Computed values

LaCo2B2 (space group I4/mmm, tetragonal) by r²SCAN+rVV10 => atomic volume 13.1 A^3/atom
Ti2ReC3 (space group P63/mmc) by r2SCAN meta-GGA => magnetic moment 0.00 Bohr magnetons per atom
antifluorite Rb2Te by r²SCAN+rVV10, averaged at 300 K => avg. mh* 8.60 m₀
tetrarooseveltite (BiAsO4) by a calculation of effective masses (r²SCAN on HSE06's structure, without spin-orbit coupling) => hole effective mass in the lightest direction 1.17 m₀, largest principal effective mass of holes 1.517 m₀, energy separation to the next band at the valence band maximum 0.53 eV
SrGa2AsH2 (space group P1) by DD-RSH-CAM with spin-orbit coupling => calculated energy band gap 1.46 eV
NaNiSe (space group P4/nmm) by r2SCAN meta-GGA => ρ 5.01 g/cm³, energy above the convex hull of competing phases 145 meV/atom, cohesive energy 3.36 eV per atom, DOS at EF 0.22 per eV per atom
Hf6NiSi2 (space group P-62m, hexagonal) by r²SCAN, for the best-conducting or the mean polarisation => first plasmon energy Ep (best-conducting or mean polarisation) 18.57 eV
SrPbO3 (space group R-3, rhombohedral) by HSE06 hybrid DFT => atomic volume 15.8 A^3/atom [expt.: SrPbO3 (Pnma): volume 14.54 Å³/atom (diffraction)]
NiPtBe2 (space group Fm-3m, cubic) by r2SCAN meta-GGA => r2SCAN square-wire resistivity ρ (w = 8 nm, T = 300 K) 22.2 μΩ·cm
Ge2I3Br (space group R-3m, rhombohedral) by r²SCAN+rVV10 => magnetic moment 0.00 Bohr magnetons per atom
SrHf3S6 (space group C2/m, monoclinic) by r2SCAN meta-GGA => spin polarization of the current (negative for minority spin) 0.0 %
BiTaO4 (space group C2/c, monoclinic) by HSE06 hybrid DFT => atomic volume 13.9 A^3/atom [expt.: BiTaO4 (Pnna): volume 13.72 Å³/atom (diffraction)]
Lu2ScIr3 (space group P-3m1, trigonal) by PBEsol, harmonic => lowest Γ-point optical phonon frequency (PBEsol, negative if imaginary) 102 cm⁻¹, PBEsol wavenumber of the highest mode at q = 0 with no LO-TO correction 230 cm⁻¹, lowest phonon frequency at cell-doubling q-points (PBEsol, negative if imaginary) 53 cm⁻¹, most negative phonon frequency (PBEsol, 0 if no imaginary modes) 0 cm⁻¹, PBEsol highest phonon frequency ω_max 257 cm⁻¹, PBEsol mean phonon frequency ⟨ω⟩ 134 cm⁻¹
double perovskite Cs2NaBiF6 by r2SCAN meta-GGA => magnetic moment 0.00 Bohr magnetons per atom
LiCu2VO4 (space group I-42m, tetragonal) by r2SCAN meta-GGA => atomic volume 11.1 A^3/atom
Li2TiN2 (space group P-3m1, trigonal) by r2SCAN meta-GGA => ρ 3.38 g/cm³, energy above the convex hull of competing phases 27 meV/atom
LiPt2Be (space group R-3m, rhombohedral) by r2SCAN meta-GGA => magnetic moment 0.00 Bohr magnetons per atom
TiCu2Zn (space group Fm-3m, cubic) by isotropic Eliashberg theory in PBEsol => isotropic Eliashberg Tc 0.0 K
Na2LiAlF6 (space group P21/c, monoclinic) by r2SCAN meta-GGA => formation energy per atom -3.44 eV per atom
Nb22Cd5C22 (space group I4/mmm, tetragonal) by r²SCAN, from the optical spectrum => Drude plasma frequency 5.73 eV
Cs2WBr6 (space group Fm-3m, cubic) by DFT-LDA => TD-DFT optical penetration depth δp at λ = 30.4 nm 57.6 nm, TD-DFT optical penetration depth δp at λ = 58.4 nm 12.9 nm, reflectance at a wavelength of 30.4 nm from time-dependent density functional theory 0.36 %, reflectance at a wavelength of 58.4 nm from time-dependent density functional theory 8.9 %, attenuation length at λ = 30.4 nm normalized to its value at λ = 58.4 nm 4.5
Pb2P2Se6 (space group R-3) by HSE06 hybrid DFT => calculated direct gap Eg^dir 2.06 eV
pyrochlore Mn2In2O7 by r²SCAN+U => formation energy per atom -1.91 eV per atom
GaSeBr (space group Pnma) by r²SCAN+rVV10 => energy separation to the next band at the valence band maximum 0.01 eV, smallest vertical gap to the next band up among states near the conduction band edge 0.41 eV, closest approach in energy of the top valence band to the next lower band around the VBM 0.00 eV, avg. intralayer electron eff. mass 0.28 m₀